Computed values

half-Heusler YPtBi was studied in HSE03, where its calculated band gap equals 0.0 eV.
LaBiAl2O6 (I-42m) was studied in SCAN, where its calculated band gap equals 2.8 eV.
VCo2NiSi2 (P21/m) (+0.5% [001] uniaxial strain) was studied in GGA-PBEsol, where its density of states within about 0.4 eV of the Fermi level equals 0.872 states/eV per atom, its energy relative to the unstrained cell equals 0.190 meV/atom and its uniaxial stress, positive in tension equals 1.178 GPa.
Hg2STe (P3m1) (uniaxial ε_[0001] = +2%, ε_⊥ = 0) was studied in GGA-PBEsol, where its lowest optical phonon at the zone centre (negative if imaginary) equals 19.68 cm⁻¹.
MoTiV2O8 (Cm) was studied in GGA-PBEsol, where its calculated band gap equals 0.0 eV.
Within GGA-PBEsol, InGaAl2O6 (R3) is found to have a calculated band gap of 3.0 eV.
cubic perovskite SrFeO3 (Pm-3m) (ferromagnetic configuration) was studied in GGA-PBEsol, where its volume equals 11 Å³/atom.
Sc2Ge2Te5 (P-3m1) (uniaxial ε_[11-20] = +1%, ε_⊥ = 0) was studied in rev-vdW-DF2 (remark: doubtful), where its electron effective mass equals 0.46 m_e.
PdFe (P-6m2) was studied in PET-OMat-S (machine-learned potential), where its shear modulus (Hill average) equals 60.14 GPa, its Young's modulus (Hill average) equals 160.5 GPa, its elastic constant C11 equals 238.0 GPa, its elastic constant C12 equals 132.1 GPa, its elastic constant C13 equals 105.2 GPa and its elastic constant C33 equals 294.7 GPa.
Within EAM (force field), W4Mo3 (C2/m) (+0.75% [001] uniaxial strain) is found to have an energy relative to the unstrained cell of 1.022 meV/atom and a uniaxial stress, positive in tension of 2.739 GPa.
InGa2N3 (I-4m2) was studied in GGA-PBEsol, where its lowest optical phonon at the zone centre (negative if imaginary) equals 121.5 cm⁻¹.
Within MS2, GaAl2As3 (P3m1) (uniaxial ε_[1-100] = +1.6%, ε_⊥ = 0) is found to have an electron effective mass of 0.10 m_e.
Within AM05, CaLaSn2O6 (R32) is found to have a density of states within about 0.2 eV of the Fermi level of 0.117 states/eV per atom.
Within GGA-PBEsol, ZrN (P63/mmc) (+1% uniaxial strain along [0001]) is found to have a volume of 12 Å³/atom. Measurements on unstrained ZrN (Fm-3m) find a volume of 11.99 Å³/atom (diffraction).
Within GGA-PBE, Ba2HfPbO6 (P4/mmm) (remark: without LO-TO splitting) is found to have a highest zone-center phonon of 666 cm-1.
Within GGA-PBE, MnFeTi4O8 (F-43m) (biaxially strained by +1% in the (001) plane) is found to have a magnetic moment of 0.4 μB/atom.
MnFePt2 (Pmmm) was studied in GGA-PBEsol (remark: not the ground state), where its magnetic moment equals 1.9 μB/atom.
LiCa2InO4 (P4/mmm) was studied in GGA-PBE, where its volume equals 14 Å³/atom.
Within LDA, TaSbO5 (Amm2) (remark: doubtful: it includes the strain energy of another functional's geometry) is found to have a formation energy of -2.3 eV/atom.
Within r²SCAN, bcc Ta is found to have a volume of 18 Å³/atom. Experiment gives it a volume of 18.06 Å³/atom (diffraction).
Within GGA-PBEsol, SiGe2C (P-4m2) (+1% [100] uniaxial strain) (remark: without LO-TO splitting) is found to have a highest zone-center phonon of 572 cm-1.
NbPtSiP (P4/nmm) was studied in GGA-PBE, where its density of states within about 0.2 eV of the Fermi level equals 0.388 states/eV per atom.
cubic Ca3PCl3 was studied in revTPSS, where its volume equals 26 Å³/atom. Experiment gives it a volume of 26.22 Å³/atom (diffraction).
Within GFN1-xTB (tight binding), In5P2As3 (Imm2) is found to have a volume of 27 Å³/atom.
Re4S3Te5 (P3m1) was studied in HSE, where its calculated band gap equals 0.0 eV.
Within GGA-PBEsol, LaYAl2O6 (I-42m) (-3.6% [100] uniaxial strain) is found to have an electron effective mass of 0.62 m_e.
Within GGA-PBEsol, InNaO (P4/mmm) is found to have a density of 5.125 g/cm³, a mean distance to the nearest neighbour of 2.271 Å, a lattice constant a of 3.348 Å, a lattice constant c of 4.445 Å and a mean distance from the Na site to its 2 nearest neighbours of 2.368 Å.
Within PBE+D3(BJ), NbSSe (P3m1) (biaxially strained by +2.4% in the (0001) plane) is found to have a strain normal to the (0001) plane of -0.902 %.
Within PET-OMat-S (machine-learned potential), Ga2PAs (P3m1) is found to have an elastic constant C44 of 34.95 GPa, a Poisson's ratio (Hill average) of 0.240, a Vickers hardness (empirical estimate) of 6.319 GPa, a longitudinal speed of sound in a polycrystal of 5.175 km/s, a transverse speed of sound in a polycrystal of 3.028 km/s and an elastic Debye temperature of 355.1 K.
VSnSe4 (P-3m1) was studied in PBE+D3(BJ), where its lattice constant a equals 3.649 Å, its lattice constant c equals 23.34 Å, its density equals 5.991 g/cm³ and its mean distance to the nearest neighbour equals 2.611 Å.
Within GGA-PBE, a two-dimensional (2D) nanosheet of SnPtS4 is found to have an ionization potential of 6.1 eV.
NaBiS2 (I41/amd) (biaxially strained by -1% in the (001) plane) was studied in PET-MAD-S 1.6 (machine-learned potential), where its energy relative to the unstrained cell equals 2.356 meV/atom and its mean in-plane stress, positive in tension equals -1.651 GPa.